First-principles data

Task: estimate the r²SCAN result for W substituting for Hf (site 1 of 2) in MgHf4Se8 (space group R-3m) (1 in 8) (remark: doubtful: two programs disagree under PBEsol).
Answer: c 19.57 Å

Task: estimate the HSE result for the (101) surface plane of MnGaSi (space group I4/mmm) (8.7 Å thick) (remark: doubtful: it includes the strain energy of another functional's geometry).
Answer: surface energy 0.7 J/m^2

Task: estimate the GGA-PBEsol result for palladium at the silicon position in Hf3Si2 (space group P4/mbm) (1 in every 12 substituted).
Answer: substitutional energy 1.3 eV

Task: estimate the GGA-PBEsol result for the neutral aluminum vacancy (site 3 of 3) in CoAg3Al3 (space group R3m) (28 atoms/cell) (remark: doubtful: the cells may differ in a second way, such as a distortion that only some of them made, so their differences needn't come from the stated change).
Answer: largest displacement magnitude among host-lattice atoms 0.215 Å

Q: What does r2SCAN+D3(BJ)-ATM give for a neutral phosphorus-on-nitrogen antisite defect (site 1 of 3) in In6N3PAs2 (space group Cm) (pure-element reservoirs, 36-atom supercell)?
A: The energy of formation is -0.8 eV.

Q: What does GGA-PBEsol give for Ga substituting for Ge (6-fold site) in SrGe2O5 (space group C2/c) (1 in 8)?
A: The substitutional energy is 1.4 eV.

Q: What does MACE-MPA-0 (machine-learned potential) give for copper at the cobalt position in UCo2Ge2 (space group I4/mmm) (1 in every 10 substituted)?
A: The substitutional energy is 0.5 eV.

Q: What does r2SCAN+SOC give for the (001) surface plane of Mg2La8In (space group C2/m) (15.2 Å thick)?
A: The work function φ is 3.0 eV.

Q: What does HISS give for Ru3RhAl4 (space group I4/mmm)?
A: The computed band gap is 0.0 eV.

Task: estimate the GGA-PBEsol result for the (010) surface plane of Pb5CdS6 (space group C2/m) (6.2 Å thick) (remark: doubtful).
Answer: work function φ 4.3 eV

Q: What does r²SCAN give for the (010) surface plane of orthorhombic Cu2GeSe3 (space group Imm2) (11.7 Å thick)?
A: The work function φ is 4.8 eV.

Q: What does r²SCAN give for a 2D sheet of CoBr2 (space group P-3m1) (2-layer)?
A: The net spin moment is 1.0 μB/atom.

Task: estimate the LDA result for Bi substituting for La in a sheet of LaFI2 (1 in 9).
Answer: ionization energy 6.7 eV

Task: estimate the r2SCAN+SOC result for the (100) surface of ScGeTe (space group P4/nmm) (9.6 Å film) (remark: doubtful).
Answer: near-Fermi-level density of states (DOS, window half-width ≈ 0.2 eV) 0.512 states/eV per atom

Q: What does EAM (force field) give for purple plague (AuAl2) (space group Fm-3m)?
A: The mean atomic volume is 20 Å^3/atom.
When it is measured, the volume is 18.00 Å³/atom (diffraction).

Q: What does HSE give for La4AlGa3O12 (space group P-1)?
A: The formation energy per atom is -3.0 eV/atom.